{"compound": "Ge3Si3N8", "space_group": "Pm", "system": "neutral Si vacancy (site 3 of 3), 28-atom cell", "method": "PBEsol", "remark": "doubtful: the moment doesn't fit the electron count, so bands are partly filled on this k-mesh", "calculated maximum bandgap in the neighbourhood of the Fermi energy [eV]": 2.444, "calculated energy gap between occupied and unoccupied states [eV]": 0.000}
{"compound": "Ga2AlN3", "space_group": "P3m1", "method": "r2SCAN", "calculated maximum bandgap in the neighbourhood of the Fermi energy [eV]": 2.612, "calculated energy gap between occupied and unoccupied states [eV]": 2.612, "experimental value": "Ga2AlN3 (alloy, P63mc): band gap = 4.09 eV (film, photoluminescence peak)"}
{"compound": "Bi2InSbS2Te4", "system": "neutral Bi-on-Te antisite defect (Bi_Te) (site 4 of 4) in a sheet, 20-atom cell", "method": "LAK", "calculated maximum bandgap in the neighbourhood of the Fermi energy [eV]": 0.536, "calculated energy gap between occupied and unoccupied states [eV]": 0.240}
{"compound": "WMo3SeTe7", "space_group": "P3m1", "system": "Cr substituting for Mo (site 3 of 3), 1 in 12", "method": "rVV10", "calculated maximum bandgap in the neighbourhood of the Fermi energy [eV]": 0.478, "calculated energy gap between occupied and unoccupied states [eV]": 0.478}
{"compound": "alpha-lanthanum disulphide", "method": "HSE06", "calculated maximum bandgap in the neighbourhood of the Fermi energy [eV]": 1.157, "calculated energy gap between occupied and unoccupied states [eV]": 1.157}
{"compound": "LiCl (lithium chloride)", "space_group": "Immm", "system": "neutral vacancy on the Cl sublattice (V_Cl), under -2% of biaxial strain in the (110) plane, 32-atom cell", "method": "HSE06@PBE", "calculated maximum bandgap in the neighbourhood of the Fermi energy [eV]": 4.543, "calculated energy gap between occupied and unoccupied states [eV]": 1.651, "cell spin magnetic moment [μB]": 1, "maximum site-projected spin moment [μB]": 0.016, "experimental value": "undoped LiCl (NaCl structure, Fm-3m): band gap = 9.5 eV (approximate value)"}
{"compound": "fergusonite yttrium orthoniobate", "system": "N substitutional on O (N_O) (4-fold site), 3.12% N", "method": "HSE06@PBE", "calculated maximum bandgap in the neighbourhood of the Fermi energy [eV]": 2.792, "calculated energy gap between occupied and unoccupied states [eV]": 2.054, "cell spin magnetic moment [μB]": 1, "maximum site-projected spin moment [μB]": 0.243, "experimental value": "undoped YNbO4 (C2/c): band gap = 4.1 eV (powder, absorption edge and luminescence excitation)"}
{"compound": "AlB2N2P", "space_group": "Cm", "system": "O substitutional on N (O_N) (next to 1 B), 12.5% O", "method": "r2SCAN+D3(BJ)", "calculated maximum bandgap in the neighbourhood of the Fermi energy [eV]": 0.865, "calculated energy gap between occupied and unoccupied states [eV]": 0.000}
{"compound": "wurtzite boron nitride", "system": "neutral vacancy on the N sublattice (V_N), 48-atom cell", "method": "mBJ", "calculated maximum bandgap in the neighbourhood of the Fermi energy [eV]": 3.537, "calculated energy gap between occupied and unoccupied states [eV]": 1.456, "experimental value": "undoped BN (hexagonal, P63/mmc): band gap = 6.5 eV (approximate value)"}
{"compound": "ordered Cd0.25Zn0.75O", "space_group": "P3m1", "system": "neutral vacancy on the O sublattice (V_O) (site 3 of 4), 32-atom cell", "method": "LDA", "calculated maximum bandgap in the neighbourhood of the Fermi energy [eV]": 0.954, "calculated energy gap between occupied and unoccupied states [eV]": 0.954, "experimental value": "Cd0.25Zn0.75O (alloy, P63mc): band gap = 2.46 eV (film, near-band-edge luminescence)"}
{"compound": "Cd2SSe", "space_group": "P3m1", "method": "PBE", "calculated maximum bandgap in the neighbourhood of the Fermi energy [eV]": 0.776, "calculated energy gap between occupied and unoccupied states [eV]": 0.776}
{"compound": "ordered In0.2Al0.8P0.6As0.4", "space_group": "R3m", "system": "neutral vacancy on the Al sublattice (V_Al) (site 1 of 4), 40-atom cell", "method": "AM05", "remark": "doubtful: the moment doesn't fit the electron count, so bands are partly filled on this k-mesh", "calculated maximum bandgap in the neighbourhood of the Fermi energy [eV]": 0.600, "calculated energy gap between occupied and unoccupied states [eV]": 0.000}
{"compound": "ordered Mg0.5Zn0.5O", "space_group": "P3m1", "system": "N substitutional on O (N_O) (site 7 of 8), 12.5% N", "method": "r2SCAN", "calculated maximum bandgap in the neighbourhood of the Fermi energy [eV]": 1.301, "calculated energy gap between occupied and unoccupied states [eV]": 0.000, "experimental value": "Mg0.5Zn0.5O (alloy): band gap = 4.5 eV (film)"}
{"compound": "Mg6SeSTe4", "space_group": "C2/m", "system": "neutral Te vacancy (site 2 of 2), 36-atom cell", "method": "PBE0", "calculated maximum bandgap in the neighbourhood of the Fermi energy [eV]": 1.458, "calculated energy gap between occupied and unoccupied states [eV]": 1.458}
{"compound": "SrCl2 (strontium dichloride)", "space_group": "Pnnm", "system": "Br substitutional on Cl (Br_Cl), 1 in 16", "method": "HSE06@PBE", "calculated maximum bandgap in the neighbourhood of the Fermi energy [eV]": 6.381, "calculated energy gap between occupied and unoccupied states [eV]": 6.381, "experimental value": "undoped SrCl2 (Fm-3m): band gap = 7.5 eV"}
{"compound": "Mo2SSe3", "space_group": "P3m1", "system": "neutral S vacancy, 24-atom cell", "method": "HSE06", "calculated maximum bandgap in the neighbourhood of the Fermi energy [eV]": 0.424, "calculated energy gap between occupied and unoccupied states [eV]": 0.424}
{"compound": "YSc4N5", "space_group": "R-3m", "method": "HSE03", "calculated maximum bandgap in the neighbourhood of the Fermi energy [eV]": 0.641, "calculated energy gap between occupied and unoccupied states [eV]": 0.641}
{"compound": "InSe (indium(II) selenide)", "system": "Cd substitutional on In (Cd_In) in a sheet, 1 in 16", "method": "r2SCAN", "calculated maximum bandgap in the neighbourhood of the Fermi energy [eV]": 1.933, "calculated energy gap between occupied and unoccupied states [eV]": 0.000}
{"compound": "cristobalite-type boron arsenate", "space_group": "I-4", "system": "neutral vacancy on the O sublattice (V_O), 30-atom cell", "method": "HSE06@PBE", "calculated maximum bandgap in the neighbourhood of the Fermi energy [eV]": 4.647, "calculated energy gap between occupied and unoccupied states [eV]": 4.647}
{"compound": "Ba2SrHf3O9", "space_group": "Cmmm", "method": "r2SCAN", "calculated maximum bandgap in the neighbourhood of the Fermi energy [eV]": 4.216, "calculated energy gap between occupied and unoccupied states [eV]": 4.216}
{"compound": "ordered GaTe0.5Se0.5", "system": "neutral vacancy on the Ga sublattice (V_Ga) (next to 1 Ga and 3 Se) in a sheet, 64-atom cell", "method": "PBE+D3", "calculated maximum bandgap in the neighbourhood of the Fermi energy [eV]": 0.627, "calculated energy gap between occupied and unoccupied states [eV]": 0.000}
{"compound": "ordered Mg0.75Zn0.25O", "space_group": "Pm-3m", "method": "PBE", "calculated maximum bandgap in the neighbourhood of the Fermi energy [eV]": 2.349, "calculated energy gap between occupied and unoccupied states [eV]": 2.349}
{"compound": "SnBr2", "space_group": "Pnma", "system": "neutral Sn vacancy, 24-atom cell", "method": "rev-vdW-DF2", "calculated maximum bandgap in the neighbourhood of the Fermi energy [eV]": 1.097, "calculated energy gap between occupied and unoccupied states [eV]": 1.070, "experimental value": "undoped SnBr2 (Pnma): band gap = 3.5 eV (single crystal, 300 K, optical absorption)"}
{"compound": "AgCdVO4", "space_group": "Pnma", "system": "Cu substitutional on Ag (Cu_Ag), 1 in 4", "method": "PBE", "calculated maximum bandgap in the neighbourhood of the Fermi energy [eV]": 1.028, "calculated energy gap between occupied and unoccupied states [eV]": 1.028}
{"compound": "GeHf5N8", "space_group": "Pm", "system": "C substitutional on N (C_N) (site 4 of 8), 6.25% C", "method": "HSE06@PBE", "calculated maximum bandgap in the neighbourhood of the Fermi energy [eV]": 2.343, "calculated energy gap between occupied and unoccupied states [eV]": 2.343, "cell spin magnetic moment [μB]": 1, "maximum site-projected spin moment [μB]": 0.239}
{"compound": "ordered Sc0.8In0.2N", "space_group": "R-3m", "method": "HSEsol", "calculated maximum bandgap in the neighbourhood of the Fermi energy [eV]": 1.446, "calculated energy gap between occupied and unoccupied states [eV]": 1.446}
{"compound": "wurtzite cadmium(II) telluride", "method": "PBEsol", "calculated maximum bandgap in the neighbourhood of the Fermi energy [eV]": 0.684, "calculated energy gap between occupied and unoccupied states [eV]": 0.684, "experimental value": "CdTe (P63mc): band gap = 1.47 eV (film, UV-Vis absorption)"}
{"compound": "GaAl5P6", "space_group": "P3m1", "system": "neutral vacancy on the Al sublattice (V_Al) (site 5 of 5), 36-atom cell", "method": "HSE03", "remark": "doubtful: the moment doesn't fit the electron count, so bands are partly filled on this k-mesh", "calculated maximum bandgap in the neighbourhood of the Fermi energy [eV]": 1.387, "calculated energy gap between occupied and unoccupied states [eV]": 0.000, "cell spin magnetic moment [μB]": 1.999, "maximum site-projected spin moment [μB]": 0.292}
{"compound": "rock-salt KCl", "space_group": "Fm-3m", "system": "Ba substituting for K, 1 in 16", "method": "r2SCAN", "calculated maximum bandgap in the neighbourhood of the Fermi energy [eV]": 5.607, "calculated energy gap between occupied and unoccupied states [eV]": 0.000, "experimental value": "undoped KCl (NaCl structure, Fm-3m): band gap = 8.48 eV"}
{"compound": "CaV2O6 (calcium metavanadate)", "space_group": "C2/m", "system": "Mo substitutional on vanadium (Mo_V), 16.7% Mo", "method": "PBE", "calculated maximum bandgap in the neighbourhood of the Fermi energy [eV]": 2.623, "calculated energy gap between occupied and unoccupied states [eV]": 0.000}
{"compound": "SnSSe", "space_group": "P3m1", "method": "r2SCAN", "calculated maximum bandgap in the neighbourhood of the Fermi energy [eV]": 1.012, "calculated energy gap between occupied and unoccupied states [eV]": 1.012, "experimental value": "SnSSe (alloy, P-3m1): band gap = 1.59 eV (nanostructure, diffuse reflectance)"}
{"compound": "BiSb3Te6", "space_group": "P1", "system": "neutral Te vacancy (site 5 of 6), 30-atom cell", "method": "PBE0", "calculated maximum bandgap in the neighbourhood of the Fermi energy [eV]": 1.311, "calculated energy gap between occupied and unoccupied states [eV]": 1.311, "experimental value": "undoped BiSb3Te6 (alloy, R-3m): band gap = 0.17 eV (FTIR absorption edge)"}